CH3|Si1Ge3Si1|Cl at +1.5% strain with 15×10¹² electrons per cm²
functional: VASP (PBE, rigid bands)
gate voltage: 2.96 V
capacitance-equivalent thickness: 1.92 nm

BaSc2Sb [Cmcm]
functional: r²SCAN+rVV10
energy of formation: -0.73 eV per atom

CsRu2As2 [I4/mmm]
functional: GGA-PBE
net moment: 0.00 μB per atom

Ni2RuZnGa2 [No. 38]
functional: r²SCAN
net moment: 0.00 μB per atom

NiBi3 [No. 62]
functional: r²SCAN+rVV10
energy of formation: 0.01 eV per atom
experiment: formation enthalpy = -8.001 kJ/mol (298.15 K, solution calorimetry in liquid Bi)

Be4P6N12Te [I-43m], (211) surface
functional: r²SCAN
remark: may be polar
surface energy: 2.04 J/m²

Pd3Au on Ru(0001)
functional: our DFT code (PBE)
d-band centre: -2.32 eV
lowest exchange energy with the second layer: 1.39 eV
height of OH above the scaling line: -0.03 eV
overpotential of oxygen reduction: 0.770 V

Ti10Al3Ge3 [No. 189]
functional: r²SCAN
largest atomic moment: 0.39 μB
magnetisation: 0.00 T
size of the spin polarisation at Fermi level: 0.0 %
lead of parallel spins over the best other order: -10 meV per magnetic atom

H2N–Si–CH2–Si–CH3 surface dimer
functional: GGA-PBE
strain and crowding energy: 0.93 eV per dimer
ionisation energy: 3.71 eV

PbCuI3 [No. 186]
functional: r²SCAN+rVV10
net moment: 0.00 μB per atom

BaLuInO4 [No. 62]
functional: r²SCAN+rVV10
volume: 14.4 Å³ per atom

RbMoO2(AsO4) [No. 70]
functional: DD-r²SCANH with spin-orbit coupling
excess of the least direct gap over the band gap by DD-r2SCANH: 0.00 eV

PoOBr2 [No. 63]
functional: r²SCAN+rVV10
density: 6.03 g/cm³
cohesive energy: 2.75 eV/atom

Ti3N4 [No. 176]
functional: r²SCAN
net moment: 0.00 μB per atom

Cr3Ge [Pm-3n]
functional: GGA-PBEsol
computed band gap: 0.00 eV
experiment: band gap = 0 eV (A15, a metal, no gap)

Cd4TeS3 [No. 215]
functional: r²SCAN+rVV10
density: 5.13 g/cm³
energy above competing phases: 33 meV/atom
cohesive energy: 2.82 eV/atom

MoTe2 with 10^20.52 niobium dopant atoms per cubic centimetre, synthesized at 650 °C with the anion share set to 0.3
functional: our DFT code (r²SCAN)
remark: an upper limit
log10 of the compensating charge per cm³: 12

Si(111) terminated with 2/3 CH3 and 1/3 I under −1.5% strain
functional: GGA-PBEsol
remark: counted from the hydrogen-terminated face
added surface stress: -0.628 N/m

Zn2GeS4 [No. 82]
functional: HSE
computed least direct gap: 3.15 eV

BaAlO(BO3) [C2/c]
functional: r²SCAN, with faces that a learned potential relaxed and DFT didn't
formation energy of a 5 nm particle, from slabs that a learned potential relaxed and DFT didn't: -3.018 eV per atom

NbO2F [No. 38]
functional: r²SCAN+rVV10
density: 3.89 g/cm³
cohesive energy: 6.31 eV/atom
experiment: NbO2F (cubic, Pm-3m): density = 4 g/cm³ (298 K)

Hg4In3Ga5S16 [No. 82]
functional: r²SCAN
energy of formation: -0.65 eV per atom

Ti on 3-plane Si on GaP(110)
functional: our DFT code (LDA)
electron barrier: 1.60 eV
log10 of the density of mid-gap states: 13.34 per eV and cm²
work of separation: 3.32 J/m²

YbPtSi [No. 62], (101) surface
functional: RPBE
adsorption energy of N by RPBE: -0.75 eV